Calculated properties

## CoNi2Cu (space group P2/m)
PBEsol results
shortest distance from Ni to its first shell of neighbours: 2.442 Å
longest distance from Ni to its first shell of neighbours: 2.480 Å

## chromium disulfide (space group I-42d)
rev-vdW-DF2 results
formation energy: -0.45 eV/atom

## MgAl2SiO6 (space group P-3m1)
r2SCAN0 results
calculated band gap: 4.36 eV

## ordered Sc0.125Al0.875N (space group Cm)
PET-OMAD-S (machine-learned potential) results
volume: 10.9 Å³/atom

## ordered MoS1.75Se0.25 (space group P3m1)
GFN1-xTB (tight binding) results
remark: doubtful: it relaxed to a cell whose proportions differ from the given one's by over 8%
volume: 18.2 Å³/atom

## Cs2HfI6 (space group Fm-3m), +1% biaxial strain in the (110) plane
RPBE results
volume: 57.1 Å³/atom
expt.: unstrained Cs2HfI6 (Fm-3m): volume = 43.46 Å³/atom (diffraction)

## Pd3Zn3As2 (space group Pmm2)
MACE-MPA-0 (machine-learned potential) results
volume: 15.8 Å³/atom

## ordered Ga0.4Al0.6P (space group I-4m2), 6 GPa
PBE results
change in volume: -6.295 %

## h-magnesium oxide
PBEsol results
energy relative to the rocksalt structure: 66.44 meV/atom

## iron arsenide (space group P6_3/mmc)
MACE-MPA-0 (machine-learned potential) results
remark: not the ground state
formation energy: -0.13 eV/atom
expt.: FeAs (westerveldite, Pnma): formation enthalpy = -43.51 kJ/mol, or -0.2255 eV/atom (298.15 K)

## K2PbAs2 (space group Ibam)
PET-OMAD-S (machine-learned potential) results
formation energy: -0.25 eV/atom

## ordered Sn0.1875Si0.3125Ge0.5 (space group Cm), Cm-ordered, unlike-pair fraction 29%
revTPSS results
remark: doubtful: it includes the strain energy of another functional's geometry
formation energy: 0.07 eV/atom

## ZrTa2Nb3N6 (space group Cm), -1.5% uniaxial strain along [001]
PET-MAD-S 1.6 (machine-learned potential) results
energy relative to the unstrained cell: 3.466 meV/atom
uniaxial stress, positive in tension: -6.854 GPa

## Nb3Ti2N5 (space group I4/mmm)
PBE results
formation energy: -1.49 eV/atom

## MnAuNiIn (space group F-43m)
vdW-DF results
net magnetic moment: 1.00 μB/atom

## Bi2CuSn (space group C2/m), 0.5 GPa
PBEsol results
density of states within about 0.2 eV of the Fermi level: 0.534 states/eV per atom
mean Fermi velocity: 9.338 10⁵ m/s

## Hf4WC5 (space group R-3m)
PBE results
density of states within about 0.2 eV of the Fermi level: 0.193 states/eV per atom

## lutetium pyrosilicate (space group Fd-3m), under uniaxial strain of +1% in the [110] direction
r2SCAN results
volume: 9.9 Å³/atom
expt.: unstrained Lu2Si2O7 (C2/m): volume = 12.51 Å³/atom (293 K, diffraction)

## alpha-germanium nitride, ε_biax = +3% in the (0001) plane
LDA results
mean electron effective mass: 0.24 m_e

## Ga3PAsSb (space group Imm2), ε_biax = +1% in the (001) plane
PBEsol results
volume: 23.8 Å³/atom

## alpha-Si3N4 (space group P31c), +1.6% biaxial strain in the (10-10) plane
GFN1-xTB (tight binding) results
volume: 11.7 Å³/atom
expt.: unstrained Si3N4 (P31c): volume = 10.49 Å³/atom (diffraction)

## Sr3Nb2S7 (space group C2/m), 2 GPa
PBE results
remark: doubtful
density of states within about 0.4 eV of the Fermi level: 0.268 states/eV per atom

## MoVSn2Se8 (space group Pm), ε_biax = +0.8% in the (001) plane
LDA results
density of states within about 0.4 eV of the Fermi level: 0.430 states/eV per atom

## MgRuO3 (space group R-3)
PBE results
density: 5.346 g/cm³
mean distance to the nearest neighbour: 2.022 Å
lattice constant a: 5.105 Å
lattice constant c: 14.32 Å
mean distance from the Ru site to its 6 nearest neighbours: 2.024 Å

## Nd3Pr2Mn19B6 (space group P6/mmm)
PBE results
volume: 13.8 Å³/atom

## Ga3AlP4 (space group Cm), +1.5% biaxial strain in the (001) plane
PBE results
calculated smallest direct gap: 1.264 eV

## 33R-silicon carbide, under uniaxial strain of -2% in the [1-100] direction
LDA results
lattice constant c: 82.90 Å
density: 3.304 g/cm³
mean distance to the nearest neighbour: 1.859 Å
shortest distance from Si to its first shell of neighbours: 1.858 Å
longest distance from Si to its first shell of neighbours: 1.884 Å
mean transverse strain: 0.321 %
expt.: unstrained SiC (33R, R3m): a = 3.073, c = 82.96 Å; unstrained SiC (4H, P63mc): density = 3.2 g/cm³

## Ga2AlAs3 (space group P3m1)
PBE results
hole mass (harmonic mean over directions): 0.119 m_e

## TaVO5 (space group I4mm)
PBE results
remark: doubtful: it includes the strain energy of another functional's geometry
formation energy: -2.46 eV/atom

## Zr2N (space group P4_2/mnm), ε_biax = -1.5% in the (001) plane
PBEsol results
density of states within about 0.2 eV of the Fermi level: 0.519 states/eV per atom
energy relative to the unstrained cell: 9.010 meV/atom
mean in-plane stress, positive in tension: -6.022 GPa

## potassium iodide (space group Fm-3m)
r2SCAN results
volume: 44.6 Å³/atom
expt.: volume = 44.09 Å³/atom (diffraction)

## BaSrBi (space group I4/mmm)
PBEsol results
volume: 39.7 Å³/atom